DFT results

At the DFT (PBEsol) level, ScHfFe4 (space group F-43m) (+3% biaxial strain in the (110) plane) (remark: doubtful) shows a strain energy of 20.23 meV atom⁻¹. At the vdW-DF level, Al2RhIr (space group P4/mmm, No. 123) shows an electronic DOS in a window of about ±0.2 eV centered on the Fermi energy of 0.293 states/eV per atom and an average Fermi velocity of 4.486 10⁵ m/s. At the DFT-LDA level, HfTa3Si4 (space group Pmmn) (remark: doubtful: it includes the strain energy of another functional's geometry) shows a heat of formation of -0.35 eV/atom. According to PET-MAD-S 1.6 (machine-learned potential), IrW (space group P4/mmm, No. 123) has a wavenumber of the lowest-lying optical phonon at the Brillouin zone centre (negative if imaginary) of 123.5 cm-1. At the HSE06@PBE level, GaInN2 (space group P3m1, No. 156) shows a calculated energy band gap of 1.14 eV. Experiment gives In0.5Ga0.5N (alloy, wurtzite, P63mc) a band gap of 1.75 eV (film, 295 K, optical absorption). According to revPBE, TaTiO4 (space group R-3m, No. 166) has a net magnetic moment μ of 0.17 Bohr magnetons per atom. According to DFT (PBE), Ba3HfO5 (space group I4/mcm) has an effective mass of electrons of 0.40 m0. At the DFT (PBEsol) level, Ni2Pt3MnFe2 (space group Pmmm, No. 47) (remark: not the ground state) shows an average volume per atom of 12.9 Å³/atom. According to DFT-LDA, AlGaPAs (space group P3m1, No. 156) (under biaxial strain of +1% in the (0001) plane, other dimensions fixed) has a direction-averaged hole mass m_h (harmonic mean) of 0.199 m0, a strain energy of 2.616 meV atom⁻¹ and a half-trace of the in-plane stress tensor (compression negative) of 1.989 GPa. According to DFT (PBEsol), LaTaO4 (space group P2/c) (+0.5% uniaxial strain along [001]) (remark: without LO-TO splitting) has a highest phonon wavenumber at q = 0 (without LO–TO splitting) of 778 cm-1. In experiments on unstrained LaTaO4 (P21/c), the highest zone-centre phonon is 832 cm⁻¹ (polycrystal, 97.5% dense, infrared reflectivity fit). At the DFT (PBE) level, Pb8SnSi (space group Cm, No. 8) shows an electronic DOS in a window of about ±0.2 eV centered on the Fermi energy of 0.236 states/eV per atom. At the DFT (PBE) level, GaAlIn2O6 (space group R-3, No. 148) (P = 15 GPa) shows an effective mass of electrons of 0.25 m0. According to SevenNet-l3i5 (machine-learned potential), Au2AgSn (space group P-6m2) has a G_H of 3.71 GPa, a VRH Young's modulus of 10.98 GPa, a c11 of 84.69 GPa, a c12 of 84.05 GPa, a c13 of 82.27 GPa and a c33 of 117.3 GPa. At the DFT (PBE) level, Pd5CdAs (space group P4/mmm) (-2.25% uniaxial strain along [001], other dimensions held) shows a calculated energy band gap of 0.00 eV. At the CHGNet 0.3.0+D3(BJ) (machine-learned potential) level, pyrite-type GeO2 shows a wavenumber of the lowest-lying optical phonon at the Brillouin zone centre (negative if imaginary) of 170.8 cm-1. At the PET-MAD-S 1.6 (machine-learned potential) level, In5PAs4 (space group R3m, No. 160) (remark: without LO-TO splitting) shows a highest phonon wavenumber at q = 0 (without LO–TO splitting) of 311 cm-1. According to r2SCAN meta-GGA, ZrO2 (space group Ccce) (on the lattice of TiO2) has an average nearest-neighbour interatomic distance of 1.988 Å and a ⟨d_NN⟩ (Zr site, 6-fold coordination) of 2.114 Å. According to SevenNet-l3i5 (machine-learned potential), Sr2GeCrO6 (space group P-3m1, No. 164) has a wavenumber of the lowest-lying optical phonon at the Brillouin zone centre (negative if imaginary) of -75.62 cm-1. According to PBEsol+U, LiBF4 (space group Cmcm, No. 63) (remark: doubtful: it relaxed to a cell whose proportions differ from the given one's by over 8%) has an effective mass of electrons of 0.70 m0. At the DFT (PBEsol) level, SnHfSi2O8 (space group I-4m2, No. 119) shows a calculated energy band gap of 2.87 eV. At the r2SCAN meta-GGA level, In2GaSb3 (space group Imm2) (remark: doubtful: it includes the strain energy of another functional's geometry) shows a heat of formation of -0.22 eV/atom. At the HSE06@PBE level, Sn4SrBa3O12 (space group Pmm2, No. 25) shows a calculated energy band gap of 2.72 eV. At the DFT (PBE) level, FeMn3Si4 (space group R3, No. 146) (-1% strain applied along the [0001] axis) shows an average volume per atom of 11.3 Å³/atom. At the DFT (PBEsol) level, Mg2SiO4 (space group Fd-3m) (-0.8% uniaxial strain along [110]) shows a calculated density of 3.562 g/cc, an average nearest-neighbour interatomic distance of 1.782 Å, a shortest Mg–neighbor distance in the first coordination shell of 2.055 Å, a maximum first-shell bond length around magnesium of 2.069 Å and an average transverse strain of 0.183 %. In the lab, unstrained Mg2SiO4 (ringwoodite (γ, spinel), Fd-3m) shows a density of 3.55 g/cm³. According to DFT (PBE), Fe6LuGe3Si3 (space group P-6m2, No. 187) (+0.8% strain applied along the [0001] axis) has an electronic DOS in a window of about ±0.4 eV centered on the Fermi energy of 0.800 states/eV per atom, a spin polarisation near the Fermi level of -43.77 % and a maximum atom-resolved spin moment of 1.282 μ_B. According to DFT-LDA, a sheet of PtO2 has a CBM depth below vacuum of 5.37 eV. According to RPBE, CaRbI3 (space group Pnma, No. 62) (remark: doubtful) has a direction-averaged hole mass m_h (harmonic mean) of 0.781 m0. At the r2SCAN meta-GGA level, TiTl2F6 (space group P-3m1, No. 164) shows a bulk elastic modulus of 36 GPa. At the MS2 level, NbTaK2O6 (space group Fm-3m, No. 225) (remark: doubtful: it includes the strain energy of another functional's geometry) shows a relative total energy (Pm phase taken as zero) of 2.30 meV atom⁻¹. According to DFT (PBEsol), Nb2BiCsO7 (space group P4/mmm, No. 123) has an average volume per atom of 15.4 Å³/atom. According to DFT-LDA, Al2Ag2Sr (space group I4/mmm, No. 139) has a wavenumber of the lowest-lying optical phonon at the Brillouin zone centre (negative if imaginary) of 41.50 cm-1. At the DFT (PBEsol) level, Ti2ZrHfSe8 (space group Pmm2, No. 25) shows a maximum atom-resolved spin moment of 0.400 μ_B.